Simulation summary

crystal, symmetry, system, measured, functional, remark, result
(010) NiPtV surface, "Imm2, No. 44", 3.7-Å-thick slab, -, DFT-PBE, -, avg. NN distance rNN 2.423 Å; slab thickness d between the centres of the outermost atoms 1.847 Å; shortest interatomic distance d_min 2.370 Å
(100) GaPO4 surface, "I-4, No. 82", 7.4-Å-thick slab, -, WC, -, electron affinity 5.36 eV
BP, "P63/mmc, No. 194", -, "BP (F-43m): smallest direct gap 4.25 eV (film, photo- and electroreflectance)", DFT-PBE, doubtful: the gap is so narrow that the bands may be crossed or inverted, calculated smallest direct gap 0.166 eV
Ag2CeYSe4, C2/m, "(100) surface, 12.3 Å film", -, DFT-PBEsol, -, largest atomic spin magnetic moment 0.913 μ_B
(001) Sn2AgLi2 surface, "I41/amd, No. 141", 5.0-Å-thick slab, -, PBE+D3(BJ), -, electronic density of states near the Fermi level (within about 0.2 eV) 0.643 states/eV per atom
InGaAl2Se6, R3, "neutral In interstitial, 30-atom cell", -, DFT-r2SCAN, doubtful, total magnetic moment per cell 0.376 μ_B; largest atomic spin magnetic moment 0.059 μ_B
CsK3F4, Pm-3m, -, -, rSCAN, doubtful: it includes the strain energy of another functional's geometry, formation energy -2.83 eV/atom
(0001) In2S3 surface, "R-3c, No. 167", 8.7-Å-thick slab, "bulk In2S3 (β, tetragonal, spinel type, I41/amd): smallest direct gap 2.03 eV", HSE06@PBE, -, calculated smallest direct gap 2.752 eV
wurtzite AlP, "P63mc, No. 186", "neutral Al-on-P antisite defect (Al_{P}), supercell size: 36 atoms, chemical potential limit: Al-rich", -, DFT-PBEsol, doubtful, energy of formation 3.13 eV
Sn2GeC2Si7, Cm, -, -, DFT (LDA), -, electronic density of states near the Fermi level (within about 0.4 eV) 0.201 states/eV per atom
CoFeW4B4, "C2/m, No. 12", -, -, MACE-MPA-0 (machine-learned potential), -, mean atomic volume 10.4 Å³/atom
HfS2, -, "Cl atom occupying a S lattice site (Cl_{S}) in a sheet, 1 in every 24 substituted", -, DFT-HSE06, doubtful, electron affinity 4.88 eV
(11-20) RhF3 surface, "R-3c, No. 167", 4.9-Å-thick slab, -, DFT-PBEsol, -, ionization potential (IP) 7.02 eV
β-Si3N4, P63/m, "neutral Si vacancy, 42-atom cell, N-rich", -, DFT-PBEsol, -, energy of formation 9.04 eV
SnZnCu2S4, "I-4, No. 82", "Ga atom occupying a Sn lattice site (Ga_{Sn}), 1 in every 4 substituted", -, DFT-PBEsol, -, energy of substitution -0.67 eV
GeTi3O8, "C2/m, No. 12", "neutral missing O atom (v_{O}) (site 1 of 3), 48-atom simulation cell, with respect to the elemental phases", -, DFT-r2SCAN, doubtful, energy of formation 4.42 eV
Ag2Sb2TeSe3, I4/mmm, -, -, DFT-PBEsol, -, mean atomic volume 23.7 Å³/atom
sinoite (Si2N2O), -, -, -, DFT-PBE, -, calculated largest energy gap near the Fermi level 5.437 eV; calculated electronic gap between occupied and empty levels 5.437 eV
(10-10) 2H-ZnS surface, -, 16.4-Å-thick slab, ZnS (phase not stated): ionisation energy 7.6 eV, DFT-PBE, -, ionization potential (IP) 5.97 eV
RhPt, P4/mmm, "(110) surface, 5.8 Å film", -, revPBE, -, E_vac − EF 5.21 eV
(0001) beta-Sn3N4 surface, -, 6.9-Å-thick slab, Sn3N4 (Fd-3m): ionisation energy 5.9 eV (film), DFT-PBEsol, -, ionization potential (IP) 5.27 eV
CsCl-type AlNi, -, "neutral missing Ni atom (v_{Ni}), supercell size: 32 atoms, chemical potential limit: Ni-rich", -, DFT-PBE, doubtful: it includes the strain energy of another functional's geometry, energy of formation 1.07 eV
SnSiGe4N8, "Pm, No. 6", -, -, DFT-r2SCAN, -, ε(0) 10.4
Ga2In2PSb3, "Cm, No. 8", -, -, DFT-PBEsol, -, density 5.460 g/cc; avg. NN distance rNN 2.575 Å; unit-cell parameter a 14.46 Å; unit-cell parameter b 4.329 Å; unit-cell edge length c 7.551 Å; lattice parameter β (conventional cell) 100.1 deg
Ta2PdS5Se, "Cm, No. 8", "ultrathin sheet, 1 monolayer", -, rVV10, "doubtful: the k-mesh, or the interpolation on it, may be too coarse", electronic density of states near the Fermi level (within about 0.2 eV) 0.144 states/eV per atom
Al2CuIr, "Pmmm, No. 47", with -3% equibiaxial strain applied parallel to (100), -, PW91, -, electronic density of states near the Fermi level (within about 0.4 eV) 0.331 states/eV per atom
ordered Zr0.5Ti0.5Si2, "Amm2, No. 38", "Al atom occupying a Si lattice site (Al_{Si}) (site 4 of 4), 1 in every 20 substituted", -, DFT (LDA), doubtful: it includes the strain energy of another functional's geometry, energy of substitution 0.05 eV
AlInPSb, "Pmm2, No. 25", "neutral missing Al atom (v_{Al}), 32-atom simulation cell, with respect to the elemental phases", -, DFT-PBEsol, -, energy of formation 2.64 eV
Sn2AsPCl2, "Pm, No. 6", -, -, MACE-MPA-0+D3(BJ) (machine-learned potential), -, G_VRH 13.43 GPa; Hill-averaged Young's modulus 34.41 GPa; polycrystalline Poisson's ratio ν (Hill average) 0.281
SnGeSi5C5, "Cm, No. 8", -, -, DFT (LDA), -, electronic density of states near the Fermi level (within about 0.4 eV) 0.148 states/eV per atom
Bi2Sb2TeS5, Cm, -, -, PET-OMAD-S (machine-learned potential), doubtful: it includes the strain energy of another functional's geometry, energy relative to the composition-weighted average of BiSbTe3 and BiSbS3 in their R3m forms -7.363 meV per atom
NiCo3Si8, "Cmmm, No. 65", -, -, DFT-r2SCAN, -, electronic density of states near the Fermi level (within about 0.4 eV) 0.252 states/eV per atom